Computed values

Task: estimate the hybrid DFT (HSE06) result for trigonal Ba$_8$Ta$_{14}$WTcO$_{48}$ (P312).
Answer: calculated band gap 3.29 eV

Task: estimate the hybrid DFT (HSE06) result for monoclinic RbIn$_2$Te$_4$ (C2/m).
Answer: calculated band gap 1.49 eV

Q: What does hybrid DFT (HSE06) give for monoclinic SbAs$_3$Te$_6$ (P2$_1$/m)?
A: The calculated band gap is 0.67 eV.

Q: What does hybrid DFT (HSE06) give for hexagonal YNb$_3$O$_6$ (P6$_3$22)?
A: The calculated band gap is 2.28 eV.

Task: estimate the hybrid DFT (HSE06) result for orthorhombic RbLiCuAlSnS$_5$ (P222$_1$).
Answer: calculated band gap 2.47 eV

Q: What does DFT (r2SCAN) give for hexagonal SnTaN$_2$ (P6$_3$/mmc)?
A: The calculated band gap is 0.00 eV.

Q: What does hybrid DFT (HSE06) give for orthorhombic PoO$_2$ (Pbca)?
A: The calculated band gap is 3.51 eV.

Q: What does DFT (r2SCAN) give for rhombohedral Ca$_2$BiSbO$_6$ (R3)?
A: The calculated band gap is 3.27 eV.

Task: estimate the hybrid DFT (HSE06) result for LaAcN2 (Cm).
Answer: calculated band gap 1.48 eV

Task: estimate the hybrid DFT (HSE06) result for hexagonal NaCaSb (P$\bar{6}$2m).
Answer: calculated band gap 1.51 eV

Task: estimate the DFT (r2SCAN) result for cubic Ti$_3$Co$_4$Be$_7$Si (Fm$\bar{3}$m).
Answer: calculated band gap 0.00 eV

Task: estimate the DFT (r2SCAN) result for Li2CdSiS4 (C2).
Answer: calculated band gap 2.52 eV
In the lab, Li2CdSiS4 (Pmn21) shows a band gap of 3.76 eV.

Task: estimate the hybrid DFT (HSE06) result for KInTe2 (R-3m).
Answer: calculated band gap 0.96 eV

Task: estimate the DD-RSH-CAM result for Li3VO4 (I-42m).
Answer: calculated band gap 8.19 eV
Experimentally, Li3VO4 (Pmn21) has an optical gap of 3.87 eV (single crystal, UV-visible transmission edge).

Q: What does hybrid DFT (HSE06) give for cubic Ba$_2$Pa$_2$O$_7$ (Fd$\bar{3}$m)?
A: The calculated band gap is 2.72 eV.

Q: What does hybrid DFT (HSE06) give for rhombohedral Na$_2$Sr$_2$Th$_3$N$_6$ (R$\bar{3}$m)?
A: The calculated band gap is 2.20 eV.